Calculated properties

Within PBEsol, an isolated sheet of PS3Ti is found to have a cell length a of 5.855 Å, an avg. NN distance rNN of 2.144 Å and a height difference Δz between the highest and lowest atoms of 3.133 Å.
AlMn5Mo3Ni3 (space group P3m1, #156) was studied in PBE, where its computed band gap on the k-point mesh, which may exceed the true gap (0 if below 0.1 eV) equals 0.00 eV.
Experiment gives BNbRu (Pmma) a band gap of 0 eV (a metal, no gap). BNbRu (space group P-62m, #189) was studied in LDA, where its computed energy band gap equals 0.00 eV.
Cu3LiNi3Sn (space group Amm2, #38) (-0.8% biaxial strain in the (100) plane) was studied in SevenNet-0 (machine-learned potential), where its energy difference ΔE with respect to the unstrained lattice equals 1.044 meV per atom and its ⟨σ∥⟩ (tension positive) equals -1.723 GPa.